Measurements on GeSe (orthorhombic, Pnma) find a density of 5.52 g/cm³. rev-vdW-DF2 predicts that GeSe (germanium monoselenide) (space group P63/mmc, No. 194) has a D_calc of 5.501 g/cm³, an average nearest-neighbour interatomic distance of 2.844 Å, an a of 3.904 Å, a unit-cell edge length c of 6.934 Å and a shortest interatomic distance involving Ge of 2.844 Å. optB86b-vdW gives AgYTe2 (space group P4/mmm, No. 123) (external pressure of 1 GPa) a mean density of states in a window of roughly ±0.2 eV centred on E_F of 0.302 states/eV per atom and a mean Fermi speed of 5.059 10⁵ m/s. GGA-PBE gives LaGd3S6 (space group P3m1, No. 156) a net spin moment of 2.10 Bohr magnetons per atom. GGA-PBE predicts that Li2SrGa2 (space group I4/mmm, No. 139) (remark: without LO-TO splitting) has a top zone-centre optical mode of 337 cm⁻¹. rSCAN gives HfSnO4 (space group P4/mmm) (at 4 GPa) a calculated minimum direct band gap of 1.631 eV. rVV10 predicts that PbZrO3 (PZO) (space group P4mm, No. 99) (+3.6% equibiaxial strain in (100), other strain components zero) has an elastic strain energy of 28.91 meV per atom and an average in-plane normal stress (+ tensile, − compressive) of 7.694 GPa. GGA-PBEsol predicts that BaAg2O2 (space group I41/amd, No. 141) (in the SrAg2O2 lattice) has a harmonic mean of the directional hole effective masses of 0.466 m_0. vdW-DF-cx predicts that Ge2SiC (space group Cm, No. 8) (uniaxial [001] strain of +1.5%) has a mean density of states in a window of roughly ±0.2 eV centred on E_F of 0.069 states/eV per atom. AM05 gives Be (beryllium) (space group P63/mmc, No. 194) (+1.6% equibiaxial strain in (0001), other strain components zero) (remark: doubtful; without LO-TO splitting) a top zone-centre optical mode of 793 cm⁻¹. r²SCAN gives TiIrSi2 (space group P21/m, No. 11) a mean density of states in a window of roughly ±0.2 eV centred on E_F of 0.476 states/eV per atom. SevenNet-l3i5 (machine-learned potential) predicts that MgZnO2 (space group Cm) has a mean atomic volume of 12.3 Å^3/atom. PET-OMAD-S (machine-learned potential) predicts that AlBNAs (space group R3m, No. 160) has a bulk elastic modulus of 147 GPa. GGA-PBE gives Fe3Co2Pt7 (space group P-4m2, No. 115) a mean density of states in a window of roughly ±0.4 eV centred on E_F of 0.811 states/eV per atom, a spin polarisation of the electronic states near the Fermi level of -34.24 % and a maximum site-projected spin moment of 3.079 Bohr magnetons. GFN1-xTB (tight binding) predicts that NbSi7C8 (space group P3m1) has a mean atomic volume of 11.6 Å^3/atom. GGA-PBEsol gives Cs2AgInCl6 double perovskite (space group Fm-3m) (+4.5% biaxial strain in the (001) plane, other dimensions held) an average nearest-neighbour interatomic distance of 2.785 Å, a minimum distance from Cs to its nearest neighbors of 3.759 Å and a longest Cs bond length in the first coordination shell of 3.837 Å. vdW-DF-C09 gives SrAuAs (space group P63/mmc, No. 194) (+3% equibiaxial strain in (10-10), other strain components zero) (remark: without LO-TO splitting) a top zone-centre optical mode of 159 cm⁻¹. GGA-PBE predicts that pyrite-type ruthenium disulphide (uniaxial [111] strain of -3%) has an elastic strain energy of 10.66 meV per atom and a uniaxial tensile stress (negative in compression) of -7.402 GPa. PET-OMat-S (machine-learned potential) predicts that Cs2AgCoF6 (space group Fm-3m, No. 225) has a mean atomic volume of 17.6 Å^3/atom. Measurements on GaP (P63mc) find a band gap of 2.19 eV (nanostructure, film, 10 K, photoluminescence excitation). r²SCAN predicts that 2H-gallium(III) phosphide (+1.5% isotropic strain within the (11-20) plane) has a calculated bandgap energy of 1.65 eV. In the lab, unstrained TlBiS2 (R-3m) shows a band gap of 0.4 eV. PW91 predicts that TlBiS2 (thallium bismuth sulfide) (space group R-3m, No. 166) (under uniaxial strain of -3.6% in the [11-20] direction, other dimensions fixed) (remark: doubtful: so small a gap may close between the k-points) has a calculated bandgap energy of 0.06 eV. As measured, unstrained CdTe (F-43m) has a highest zone-centre phonon of 141 cm⁻¹ (Raman scattering). Stillinger-Weber (force field) predicts that zinc-blende cadmium telluride (space group F-43m, No. 216) (sheared by +4.5% between the [110] and [001] axes) (remark: without LO-TO splitting) has a top zone-centre optical mode of 170 cm⁻¹. GGA-PBEsol gives AlNbO4 (aluminium niobate) (space group P21, No. 4) a mean atomic volume of 9.8 Å^3/atom. GGA-PBEsol predicts that SrAl2Si2 (space group P-3m1, No. 164) (under uniaxial strain of +2% in the [0001] direction, other dimensions fixed) has a mean density of states in a window of roughly ±0.2 eV centred on E_F of 0.142 states/eV per atom, an elastic strain energy of 2.679 meV per atom and a uniaxial tensile stress (negative in compression) of 1.965 GPa. rev-vdW-DF2 predicts that Pb2MgH6 (space group I4/mmm, No. 139) (remark: doubtful: it relaxed to a cell whose proportions differ from the given one's by over 8%) has a formation energy from the elements of 0.44 eV/atom. r²SCAN predicts that KCdI3 (space group Pm-3m, No. 221) has a mean atomic volume of 41.9 Å^3/atom. revTPSS gives NiAs-type zirconium monotelluride a mean density of states in a window of roughly ±0.2 eV centred on E_F of 0.295 states/eV per atom and a relative energy E_rel (reference: Pnma structure) of 10.34 meV per atom. CHGNet 0.3.0 (machine-learned potential) gives L12 Pt3Al (in the Pt3In lattice) a polycrystalline shear modulus in the Voigt-Reuss-Hill approximation of 7.16 GPa, an isotropic Young's modulus in the Voigt–Reuss–Hill (VRH) scheme of 21.11 GPa, an elastic stiffness coefficient c11 of 153.7 GPa, an elastic stiffness coefficient c12 of 129.1 GPa, an elastic stiffness coefficient c44 of 4.91 GPa and a Poisson's ratio ν_H in the Hill approximation of 0.474. GFN1-xTB (tight binding) gives GeSi2N4 (space group P21/m, No. 11) (-1% isotropic strain within the (010) plane) a calculated minimum direct band gap of 4.117 eV. r2SCAN+rVV10 gives CdHgSe2 (space group P-4m2, No. 115) (-3% isotropic strain within the (001) plane) (remark: doubtful: so small a gap may close between the k-points) a calculated bandgap energy of 0.05 eV. PET-OMAD-S (machine-learned potential) predicts that Ga5AlN6 (space group Cm) (+1.6% biaxial strain in the (001) plane, other dimensions held) has an elastic strain energy of 7.497 meV per atom and an average in-plane normal stress (+ tensile, − compressive) of 6.426 GPa. TASK gives HP3-silicon disulfide a calculated bandgap energy of 3.89 eV. rigid-ion Morse (force field) gives Ba2TiSnO6 (space group P4/mmm) (-2% biaxial strain in the (001) plane) an elastic strain energy of 9.391 meV per atom and an average in-plane normal stress (+ tensile, − compressive) of -5.816 GPa.